Co4CrTi3GeSi3 [Pm, No. 6] was studied in r²SCAN, where its largest atom-resolved magnetic moment equals 2.74 μ_B, its saturation magnetization equals 0.00 T, its Fermi-level spin polarization magnitude equals 96 % and its magnetic energy difference ΔE = E_other − EFM (lowest-energy other order) equals 12 meV per magnetic atom.
Within r²SCAN, TiCu2O4 [I4/mmm, No. 139] is found to have a largest atom-resolved magnetic moment of 0.49 μ_B, a saturation magnetization of 0.00 T, a Fermi-level spin polarization magnitude of 0.00 % and a magnetic energy difference ΔE = E_other − EFM (lowest-energy other order) of -44 meV per magnetic atom.
Within r2SCAN+rVV10, Sm2NiGeRu2O12 [P312, No. 149] (remark: 4f moments left out) is found to have a largest atom-resolved magnetic moment of 1.55 μ_B, a saturation magnetization of 0.00 T and a magnetic energy difference ΔE = E_other − EFM (lowest-energy other order) of -16.1 meV per magnetic atom.
CrPt3CuS5 [C2/m, No. 12] was studied in r2SCAN+rVV10, where its largest atom-resolved magnetic moment equals 2.80 μ_B, its saturation magnetization equals 0.00 T and its magnetic energy difference ΔE = E_other − EFM (lowest-energy other order) equals -9 meV per magnetic atom.
Y2TaS5 [R-3m] was studied in r2SCAN+rVV10 (remark: the magnetic order is undecided), where its largest atom-resolved magnetic moment equals 0.59 μ_B, its saturation magnetization equals 0.06 T, its Fermi-level spin polarization magnitude equals 100 % and its magnetic energy difference ΔE = E_other − EFM (lowest-energy other order) equals 0.0 meV per magnetic atom.
Within r2SCAN+U+rVV10, Bi2CuCoO6 [I4/m] is found to have a largest atom-resolved magnetic moment of 2.78 μ_B, a saturation magnetization of 0.21 T and a magnetic energy difference ΔE = E_other − EFM (lowest-energy other order) of 83 meV per magnetic atom.
Mo3Er [P4/n, No. 85] was studied in r²SCAN (remark: 4f moments left out), where its largest atom-resolved magnetic moment equals 0.19 μ_B, its saturation magnetization equals 0.00 T, its Fermi-level spin polarization magnitude equals 0.00 % and its magnetic energy difference ΔE = E_other − EFM (lowest-energy other order) equals -26 meV per magnetic atom.
MnBaGe [P4/nmm, No. 129] was studied in r²SCAN, where its largest atom-resolved magnetic moment equals 4.08 μ_B, its saturation magnetization equals 0.00 T, its Fermi-level spin polarization magnitude equals 0.00 % and its magnetic energy difference ΔE = E_other − EFM (lowest-energy other order) equals -217 meV per magnetic atom. Measurements on MnBaGe (P4/nmm) find an ordered moment of 3.7 μB (for Mn, by neutron diffraction).